Within LDA+SOC, AgAlZr2 (Pmm2) is found to have a theoretical energy band gap of 0.0 eV.
Within GW (G₀W₀@HSE06), OS5Sn4 (Cm) is found to have a theoretical energy band gap of 2.1 eV.
Within hybrid DFT (HSE06), As3Be4Na (P4/mmm) is found to have a theoretical energy band gap of 0.8 eV.
Within DFT (r2SCAN), ordered Sr0.25Ca0.75NiC (I-42m) is found to have a theoretical energy band gap of 0.0 eV.
Li2UO4 (I4/mmm) was studied in DFT (r2SCAN), where its theoretical energy band gap equals 2.3 eV.
When ZnSe (F-43m) is measured, the band gap is 2.7 eV (p-type). ZnSe (I4/m) was studied in hybrid DFT (HSE06), where its theoretical energy band gap equals 2.4 eV.
Within DFT (r2SCAN), AlAs2In2P (Cm) is found to have a theoretical energy band gap of 1.1 eV.
Within HISS, Al2Hf6Pt (P-62m) (-2% biaxial strain in the (11-20) plane) is found to have a theoretical energy band gap of 0.0 eV.
indium(I) sulfide (Cmcm) (-4.5% biaxial strain in the (001) plane) was studied in DFT-PBEsol, where its theoretical energy band gap equals 0.0 eV.
Experiment gives unstrained SSeZr (alloy, P-3m1) a band gap of 1.32 eV (optical absorption). SSeZr (P21/m) (-0.75% biaxial strain in the (100) plane) was studied in HSE06+D3, where its theoretical energy band gap equals 1.2 eV.
Within PBEsol+SOC, Cu2SnZr (Fm-3m) is found to have a theoretical energy band gap of 0.0 eV.
Ga2MgSe3Te (P1) was studied in RS-DDH, where its theoretical energy band gap equals 2.7 eV.
Within DSH, ZnIn3PTe2Se2 (P1) is found to have a theoretical energy band gap of 1.8 eV.
Within rSCAN, AsIrTe (Pmn21) (-1% biaxial strain in the (100) plane) is found to have a theoretical energy band gap of 0.3 eV.
Within AM05, InO6Sc3 (R-3) is found to have a theoretical energy band gap of 4.0 eV.
O2S2Sb4SeTe (Cm) was studied in HSE06+D3(BJ), where its theoretical energy band gap equals 1.0 eV.
Cd3SSeTe (Imm2) was studied in mTASK, where its theoretical energy band gap equals 2.0 eV.
Within AM05, Rb2PdF2I2 (Pmm2) is found to have a theoretical energy band gap of 0.6 eV.
SrAu2Ga (C2/m) (on the lattice of SrCu2Ga) was studied in HISS, where its theoretical energy band gap equals 0.0 eV.
PbSiSn (P3m1) (on the lattice of SnGeSi) was studied in hybrid DFT (HSE06), where its theoretical energy band gap equals 0.0 eV.
Within HSE06+D3(BJ), CdAsBr (P21/m) (remark: doubtful) is found to have a theoretical energy band gap of 0.9 eV.
As measured, Bi2GeO5 (orthorhombic, Cmc21) has an optical gap of 3.35 eV (powder, nanostructure, from absorption edge near 370 nm, nanosheet microflowers, UV-vis diffuse reflectance). Bi2GeO5 (Cmc21) (+0.75% biaxial strain in the (100) plane) was studied in DFT (LDA), where its theoretical energy band gap equals 2.2 eV.
Within hybrid DFT (HSE06), B2MgS4 (I4/m) is found to have a theoretical energy band gap of 3.2 eV.
Within DFT (LDA), silver phosphate (P-3m1) (remark: doubtful: the gap is so narrow that the bands may be crossed or inverted) is found to have a theoretical energy band gap of 0.1 eV.
Within hybrid DFT (HSE06), Ca2N4SnZr (P2/m) is found to have a theoretical energy band gap of 2.2 eV.
ordered TaAs1.5P0.5 (P1) was studied in DFT-PBEsol, where its theoretical energy band gap equals 0.0 eV.
Within optB86b-vdW+U, Ga4P4SZn (R3m) is found to have a theoretical energy band gap of 1.5 eV.
Within vdW-DF2, Ga2IrSc (Cmcm) (-3% uniaxial strain along [010]) (remark: doubtful: it relaxed to a cell whose proportions differ from the given one's by over 8%) is found to have a theoretical energy band gap of 0.0 eV.
Within DFT (r2SCAN), CdClFrI2 (P4/mmm) is found to have a theoretical energy band gap of 0.7 eV.
Experimentally, unstrained IrV3 (A15, Pm-3n) has a band gap of 0 eV (a metal, no gap). Within hybrid DFT (HSE06), A15 IrV3 (+0.75% shear strain between [001] and [110]) is found to have a theoretical energy band gap of 0.0 eV.
AlO3Sb (R3m) was studied in DFT (r2SCAN), where its theoretical energy band gap equals 3.5 eV.
Within hybrid DFT (HSE06), CsN2 (I4/mmm) is found to have a theoretical energy band gap of 0.0 eV.